| formula | symmetry | system | method | result | expt. |
|---|---|---|---|---|---|
| Pt8ReO4(PO4)(SO4)6 | P-4 | - | HSE06 | calculated band-gap energy (incl. SOC) 1.01 eV | - |
| KNbSe2 | P21/m | - | r2SCAN+rVV10 | calculated density 5.24 g/cm^3; decomposition energy (negative if stable) 44 meV atom⁻¹; cohesive energy per atom 4.44 eV/atom; DOS(E_F) 0.27 per eV per atom | - |
| Rh3WO8 | P2 | - | PBEsol | V/N 10.4 A^3/atom | - |
| (021)-oriented ScNiAl2 surface | Cmcm | spin-restricted | r2SCAN | E_vac − E_F 3.90 eV | - |
| PdSnS3 | Pbam | - | r2SCAN+rVV10 | calculated density 4.47 g/cm^3; decomposition energy (negative if stable) 99 meV atom⁻¹; cohesive energy per atom 3.81 eV/atom | - |
| Ba2Mg3O5 | Pmmn | - | r2SCAN | ΔE_f -2.85 eV/atom | - |
| Ba3WO6 | Fm-3m | - | r2SCAN | calculated density 6.62 g/cm^3; decomposition energy (negative if stable) 106 meV atom⁻¹; cohesive energy per atom 5.95 eV/atom | - |
| (011)-oriented Pb2TiTcO6 surface | C2/m | - | r2SCAN | surface energy per unit area 0.88 J/m2 | - |
| MgScN | P4/nmm | - | r2SCAN | V/N 15.0 A^3/atom | - |
| BeAl2O4 | Fd-3m | compare: structure | RPBE | V_0 (RPBE) 8.56 A^3/atom; E_form (GGA-RPBE) -2.687 eV/atom | BeAl2O4 (Pnma): volume = 8.16 Å³/atom (diffraction), formation enthalpy = -2301 kJ/mol (298 K, Kubaschewski's thermochemical tables) |
| CuBeO2 | Pna2_1 | - | r2SCAN+U | energy by which the lowest altermagnetic ordering is favored over its best non-AM competitor -10.6 meV per magnetic atom | - |
| AgBi2SbO6 | Pc | - | r2SCAN+rVV10 | calculated density 8.61 g/cm^3; decomposition energy (negative if stable) 67 meV atom⁻¹; cohesive energy per atom 4.07 eV/atom | - |